DFT (PBEsol) gives wurtzite HgS in P63mc a wavenumber of the lowest-lying optical phonon at the Brillouin zone centre (negative if imaginary) of 24.71 cm-1.
DFT (PBEsol) gives cupric oxide in #131 an E<sub>f</sub> of -0.61 eV atom⁻¹. In the lab, CuO (C2/c) shows a formation enthalpy of -155 kJ/mol (298 K, rounded value given as exercise data).
DFT (PBE) predicts that CoAgCu<sub>3</sub> intermetallic in #44 (-0.5% uniaxial strain along [010]) has a density of electronic states g(E) within roughly 0.2 eV on either side of the Fermi level of 0.903 states/eV per atom, a spin polarisation near the Fermi level of -64.86 %, a largest on-site spin moment of 1.618 μB, an energy difference ΔE with respect to the unstrained lattice of 0.045 meV per atom and a uniaxial stress σ (positive in tension) of -0.170 GPa.
DFT (PBE) gives zinc chromium selenide (ZnCr<sub>2</sub>Se<sub>4</sub>) in #227 (-2.4% uniaxial strain along [111]) a net spin moment of 0.85 Bohr magnetons per atom. As measured, unstrained ZnCr2Se4 (spinel, Fd-3m) has a saturation moment per atom of 0.8571 μB (2 K, magnetisation).
HSE06@PBE gives lanthanum yttrium aluminum oxide (LaYAl<sub>2</sub>O<sub>6</sub>) in #121 (+1.6% biaxial strain in the (001) plane) a calculated min. direct gap of 5.591 eV.
DFT (PBEsol) gives Ca3WO6 in R-3 a volume of 13.8 Å³/atom. Experimentally, Ca3WO6 (P21/c) has a volume of 12.91 Å³/atom (diffraction).
DFT (PBEsol) predicts that lanthanum titanium gallium oxide (La<sub>2</sub>TiGaO<sub>6</sub>) in #123 (at 5 GPa) has a cell parameter a of 3.856 Å, a cell length c of 7.728 Å, a crystal density of 7.101 g/cm³, an average nearest-neighbor distance of 2.079 Å, a shortest bond length from Ti to its first coordination sphere of 1.928 Å and a largest Ti–ligand distance in the first coordination shell of 1.952 Å.
PET-OMat-S (machine-learned potential) gives B3 magnesium sulfide (remark: without LO-TO splitting) an ω<sub>max</sub>(Γ) of 322 cm-1. Measurements on MgS (Fm-3m) find a highest zone-centre phonon of 240 cm⁻¹ (infrared spectroscopy).
SevenNet-0+D3(BJ) (machine-learned potential) gives tungsten molybdenum selenide (WMoSe<sub>4</sub>) in #187 (+3.6% biaxial strain in the (0001) plane) a wavenumber of the lowest-lying optical phonon at the Brillouin zone centre (negative if imaginary) of 14.82 cm-1.
DFT (PBEsol) gives a sheet of Ge2SSe (+1% biaxial strain in its plane) an ionization potential (IP) of 4.57 eV.
DFT (PBEsol) predicts that gallium aluminum nitride (GaAlN<sub>2</sub>) in #156 (+2.4% biaxial strain in the (0001) plane, other dimensions held) has a wavenumber of the lowest-lying optical phonon at the Brillouin zone centre (negative if imaginary) of 120.9 cm-1, an ε<sub>∞</sub> (isotropic average) of 5.304, an orientationally averaged refractive index in the long-wavelength limit of 2.303 and a Δn (n<sub>e</sub> − n<sub>o</sub>) of 0.017. In experiments on Al0.5Ga0.5N (alloy, P63mc), the electronic permittivity is 4.4 (film, in the basal plane, infrared ellipsometry).
DFT (PBEsol) gives cesium sodium copper oxide (Cs<sub>2</sub>NaCuO<sub>2</sub>) in #12 (remark: doubtful) a direction-averaged hole mass m<sub>h</sub> (harmonic mean) of 4.526 m0.
DFT (PBE) predicts that lutetium aluminum selenide (LuAlSe<sub>3</sub>) in #12 has an E<sub>f</sub> of -1.23 eV atom⁻¹.
DFT (PBEsol) predicts that hafnium zirconium oxide (HfZr<sub>3</sub>O<sub>8</sub>) in #115 (+0.8% biaxial strain in the (110) plane) has a cell parameter a of 3.588 Å, a cell length c of 10.42 Å, a crystal density of 7.181 g/cm³, an average nearest-neighbor distance of 2.071 Å, a shortest bond length from Zr to its first coordination sphere of 2.072 Å and a largest Zr–ligand distance in the first coordination shell of 2.073 Å.
DFT (PBE) predicts that barium hafnium titanium oxide (Ba<sub>3</sub>HfTi<sub>2</sub>O<sub>9</sub>) in #99 has a direction-averaged hole mass m<sub>h</sub> (harmonic mean) of 1.282 m0.
r2SCAN meta-GGA gives Ge2SSe3 in C2 (+2.4% biaxial strain in the (001) plane, other dimensions held) an electron effective mass m* of 1.39 m0.
PBE+D3(BJ) gives CoAg<sub>2</sub>GeO<sub>4</sub> in #164 a density of electronic states g(E) within roughly 0.2 eV on either side of the Fermi level of 0.305 states/eV per atom, a Voigt–Reuss–Hill shear modulus of 28.27 GPa, a polycrystalline Young's modulus (Hill) of 74.91 GPa, a C<sub>11</sub> of 261.4 GPa, a C<sub>12</sub> of 75.05 GPa and a C<sub>13</sub> of 28.93 GPa.
MACE-MPA-0 (machine-learned potential) gives Ge3Si5 in Cmm2 (+0.8% uniaxial strain along [010]) a volume of 21.4 Å³/atom.
DFT (PBE) predicts that AlP in R-3m has a volume of 21.5 Å³/atom.
AM05 predicts that Sn2HfZrO6 in R3m has an electron effective mass m* of 0.41 m0.
DFT (PBEsol) predicts that ZrSi<sub>3</sub>O<sub>8</sub> in #6 has a volume of 14.0 Å³/atom.
DFT-LDA predicts that NiCo5Pd2 in P3m1 (-1.5% biaxial strain in the (0001) plane) has a strain perpendicular to the (0001) plane of 1.093 %.
DFT-LDA predicts that barium titanium niobium sulfide (Ba<sub>2</sub>TiNbS<sub>6</sub>) in #164 (remark: doubtful: it includes the strain energy of another functional's geometry) has an E<sub>f</sub> of -1.78 eV atom⁻¹.
DFT-LDA predicts that Ni<sub>2</sub>Cu<sub>2</sub>InGa intermetallic in #187 has a DOS(E<sub>F</sub>) of 0.496 states/eV per atom.